Calculated properties

At the PBEsol level, 21R-SiC (R3m) (-0.8% biaxial strain in the (0001) plane) shows a strain perpendicular to the (0001) plane of 0.172 %. As measured, CaO3Sn (perovskite, Pnma) has an optical gap of 4.44 eV. According to HSE06@PBE, cubic CaO₃Sn has a computed band gap Eg of 3.1 eV. Measurements on BaSi (Cmcm) find a volume of 30.97 Å³/atom (diffraction). At the PBEsol level, orthorhombic BaSi (Cmcm, #63) shows a volume per atom of 30 Å³/atom. At the r2SCAN level, monoclinic SSe₃Zn₄ (Cc, #9) shows a D_calc of 5.030 g/cm³, a mean nearest-neighbour (NN) spacing of 2.392 Å, a length of lattice vector a of 13.71 Å, a lattice parameter b of 7.915 Å, a cell length c of 6.849 Å and a lattice angle β of the conventional cell of 109.5 °. According to optB88-vdW, WC-type NNb (remark: without LO-TO splitting) has a highest optical phonon frequency at Γ of 509 cm-1. According to LDA, Al2InN3 (P-3m1) has a harmonic average of the effective mass of holes over crystal directions of 0.651 m₀. According to r²SCAN+D3(BJ), rhombohedral GaInSe₂ (R3m, #160) (remark: without LO-TO splitting) has a highest optical phonon frequency at Γ of 270 cm-1. At the PBEsol level, GeBi2S2Te2 (I-4m2) shows an E_form of -0.1 eV per atom. At the r2SCAN level, rhombohedral AlGaNP (R3m, #160) (pressure: 2.5 GPa) shows a lowest optical phonon frequency at Γ (imaginary shown as negative) of 130.3 cm-1. At the HSE06 level, Ge4S2SeTe (Pm) shows a computed lowest direct band-gap energy E_dir of 1.302 eV. At the PBE+rVV10L level, orthorhombic RuSe₃Sr (Imma, #74) shows a density of states within about 0.2 eV of the Fermi energy of 0.870 states/eV per atom. According to LDA, hexagonal MoSeTe (P6₃mc, #186) (remark: doubtful: it includes the strain energy of another functional's geometry) has an E_form of -0.5 eV per atom. According to PBEsol, cubic GaMn₃N (Pm-3m, #221) has a computed band gap Eg of 0.0 eV. According to PBEsol, Ni3Tl2S2 (R-3m) (+3% biaxial strain in the (10-10) plane) has a cell length c of 14.12 Å, a D_calc of 8.992 g/cm³, a mean nearest-neighbour (NN) spacing of 2.319 Å, a shortest Tl nearest-neighbour distance of 2.675 Å, a distance from thallium to the furthest atom in its first coordination sphere of 2.846 Å and a strain perpendicular to the (10-10) plane of -2.743 %. At the PBE level, trigonal C₂K₂Pt (P-3m1, #164) (+1.8% shear deformation between [11-20] and [1-100]) (remark: doubtful) shows an effective mass of electrons of 0.25 m₀. At the PBE+D3(BJ) level, trigonal Hf₃S₄Se₂ (P-3m1, #164) shows an E_form of -1.6 eV per atom. According to GLLB-SC, SiO2 (P6222) (-1.2% biaxial strain in the (10-10) plane) (remark: doubtful: the differences between the cells may be largely numerical noise or rounding) has a harmonic average of the effective mass of holes over crystal directions of 2.738 m₀. Experiment gives AlP (F-43m) a smallest direct gap of 3.62 eV (zincblende, 300 K, excitonic gap, photoluminescence). According to GW (G₀W₀@PBE), zinc-blende AlP (F-43m) has a computed lowest direct band-gap energy E_dir of 4.143 eV. At the PBEsol level, monoclinic Ba₂LaO₆Ta (C2/m, #12) shows a volume per atom of 16 Å³/atom. At the GW (G₀W₀@PBE) level, cubic CoNbPb (F-43m, #216) (+4.5% biaxial strain parallel to (110), zero out-of-plane strain) shows a computed lowest direct band-gap energy E_dir of 1.294 eV. At the PBE level, tetragonal CaHfO₂S (P4/mmm, #123) (pressure: 3 GPa) shows a length of lattice vector a of 4.053 Å, a cell length c of 5.088 Å, a D_calc of 5.616 g/cm³, a mean nearest-neighbour (NN) spacing of 2.298 Å, a shortest O nearest-neighbour distance of 2.026 Å and a distance from oxygen to the furthest atom in its first coordination sphere of 2.026 Å. According to PBEsol, rhombohedral In₆O₁₂W (R-3, #148) (uniaxially strained by +1% along [1-100]) has a strain energy Es of 0.538 meV/atom and a uniaxial tensile stress (negative in compression) of 1.536 GPa. At the PBEsol level, monoclinic Ag₃Ca₂Ga₃ (Pm, #6) (+3% equibiaxial strain in (010)) shows a density of states within about 0.2 eV of the Fermi energy of 0.497 states/eV per atom. According to PBE, half-Heusler HfNiPb has a volume per atom of 20 Å³/atom.